Simulation summary

- Ca$_5$FO$_{12}$P$_3$ (No. 176): BEEF-vdW volume 13 Å³ per atom; vs experiment: volume 12.52 Å³/atom (diffraction)